tetragonal caesium superoxide, -3.6% biaxial strain in the (001) plane / DFT-r2SCAN (remark: without LO-TO splitting) / ω$_{max}$(Γ): 1190 1/cm [experimental value: unstrained CsO2 (I4/mmm): highest zone-centre phonon 1137 cm⁻¹ (300 K, Raman)]
RbH (rubidium hydride) (space group Fm$\bar{3}$m), on the lattice of KH / DFT-PBEsol (remark: without LO-TO splitting) / ω$_{max}$(Γ): 585 1/cm
t-hafnium dioxide / DFT (LDA) (remark: without LO-TO splitting) / ω$_{max}$(Γ): 686 1/cm [experimental value: HfO2 (P21/c): highest zone-centre phonon 773 cm⁻¹ (Raman scattering)]
PtNiCu$_2$ (space group R3m) / MACE-MPA-0 (machine-learned potential) (remark: without LO-TO splitting) / ω$_{max}$(Γ): 251 1/cm
GaAl3S4 (space group I-42m) / MACE-MPA-0 (machine-learned potential) (remark: without LO-TO splitting) / ω$_{max}$(Γ): 454 1/cm
alpha-aluminum trifluoride, +3% biaxial strain in the (0001) plane / DFT-PBEsol (remark: without LO-TO splitting) / ω$_{max}$(Γ): 701 1/cm
trigonal tellurium (space group P3$_1$21), +1.5% biaxial strain in the (0001) plane, other dimensions held / SevenNet-l3i5+D3(BJ) (machine-learned potential) (remark: without LO-TO splitting) / ω$_{max}$(Γ): 106 1/cm [experimental value: unstrained Te (P3221): highest zone-centre phonon 142 cm⁻¹ (Raman)]
InAlP$_2$ (space group P$\bar{4}$m2) / PW91 (remark: without LO-TO splitting) / ω$_{max}$(Γ): 407 1/cm
Ti$_2$CSn (space group P6$_3$/mmc), on the lattice of Hf2CSn / DFT-r2SCAN (remark: without LO-TO splitting) / ω$_{max}$(Γ): 509 1/cm
AlB$_4$N$_5$ (space group Cm) / rev-vdW-DF2 (remark: without LO-TO splitting) / ω$_{max}$(Γ): 1457 1/cm
rocksalt hafnium monocarbide (space group Fm$\bar{3}$m), -2% uniaxial strain along [001] / DFT-PBE (remark: without LO-TO splitting) / ω$_{max}$(Γ): 497 1/cm
In$_2$SeS, atomically thin sheet, -1.2% biaxial strain in its plane / PET-MAD-S 1.6 (machine-learned potential) (remark: without LO-TO splitting) / ω$_{max}$(Γ): 290 1/cm